Simulation summary

rock-salt strontia, at p = 12 GPa by DFT-PBEsol => shear modulus (Hill average) 71.98 GPa, Young's modulus (Hill average) 185.4 GPa, elastic constant C11 302.6 GPa, elastic constant C12 67.64 GPa, elastic constant C44 51.28 GPa [observed: SrO (Fm-3m) at ambient pressure: Young's modulus = 146.9 GPa (240 K, Hill average of single-crystal elastic constants), C12 = 45 GPa; SrO (cubic, Fm-3m) at ambient pressure: C11 = 160.1 GPa (single crystal, 300 K); SrO (rock salt, Fm-3m) at ambient pressure: shear modulus = 58.72 GPa (single crystal, 300 K, Hill average from single-crystal constants, ultrasonic pulse), C44 = 59 GPa (single crystal)]
LiMg7 [P-6m2] by PET-OMAD-S (machine-learned potential) => shear modulus (Hill average) 19.29 GPa, Young's modulus (Hill average) 48.48 GPa, highest zone-centre vibration of the computed cell 283.0 cm⁻¹, energy of mixing from Mg and Li in the P63/mmc structure -17.15 meV/atom, Poisson's ratio (Hill average) 0.257, longitudinal speed of sound in a polycrystal 5.930 km/s
YScInN3 [P3m1, No. 156] by PET-OMat-S+D3(BJ) (machine-learned potential) => shear modulus (Hill average) 101.5 GPa, Young's modulus (Hill average) 255.4 GPa, elastic constant C11 338.6 GPa, elastic constant C12 108.3 GPa, elastic constant C13 93.46 GPa, elastic constant C33 320.7 GPa
monoclinic hafnia [P21/c, No. 14] by PET-OMAD-S (machine-learned potential) => shear modulus (Hill average) 99.71 GPa, Young's modulus (Hill average) 255.2 GPa, Poisson's ratio (Hill average) 0.280, longitudinal speed of sound in a polycrystal 5.628 km/s, transverse speed of sound in a polycrystal 3.113 km/s, elastic Debye temperature 459.9 K [observed: shear modulus = 109.2 GPa (powder, sonic resonance at room temperature), Young's modulus = 240 GPa (monoclinic, 298 K), Debye temperature = 484 K (polycrystal, from elastic constants, from sonic-resonance elastic moduli); HfO2 (phase not stated): Poisson's ratio = 0.25 (bulk value)]
hexagonal cadmium telluride by DFT-PBEsol => shear modulus (Hill average) 13.80 GPa, Young's modulus (Hill average) 37.30 GPa, elastic constant C11 61.07 GPa, elastic constant C12 35.04 GPa, elastic constant C13 28.22 GPa [observed: CdTe (F-43m): shear modulus = 14.2 GPa; CdTe (zincblende, F-43m): Young's modulus = 37 GPa]
molybdenum, at p = 5 GPa by PET-OMAD-S (machine-learned potential) => shear modulus (Hill average) 97.52 GPa, Young's modulus (Hill average) 262.0 GPa, elastic constant C11 451.0 GPa, elastic constant C12 192.0 GPa, elastic constant C44 80.56 GPa, Poisson's ratio (Hill average) 0.343 [observed: Mo (Im-3m) at ambient pressure: Young's modulus = 324 GPa (wire), C11 = 462 GPa (single crystal, 300 K), C12 = 179 GPa (single crystal), C44 = 110 GPa (single crystal, 293 K, ultrasonic), Poisson's ratio = 0.31 (polycrystal, 295 K); Mo (bcc, Im-3m) at ambient pressure: shear modulus = 120 GPa]
boron nitride [F-43m, No. 216], at p = 10 GPa by PET-OMAD-S (machine-learned potential) => shear modulus (Hill average) 348.8 GPa, Young's modulus (Hill average) 812.5 GPa, elastic constant C11 752.0 GPa, elastic constant C12 229.9 GPa, elastic constant C44 423.4 GPa, Poisson's ratio (Hill average) 0.165 [observed: BN (cubic, F-43m): Poisson's ratio = 0.121 (298 K, isotropic aggregate average from single-crystal elastic constants); BN (cubic, F-43m) at ambient pressure: shear modulus = 405 GPa (polycrystal, 298 K, binderless sintered, grain size 2-12 um), Young's modulus = 847 GPa, C11 = 820 GPa (298 K), C12 = 190 GPa (298 K), C44 = 480 GPa]
GeSiC2 [P-6m2, No. 187], -2% [1-100] uniaxial strain by PBE+D3(BJ) => shear modulus (Hill average) 46.39 GPa, Young's modulus (Hill average) 119.6 GPa, energy relative to the unstrained cell 7.776 meV/atom, uniaxial stress, positive in tension -8.447 GPa, Poisson's ratio (Hill average) 0.289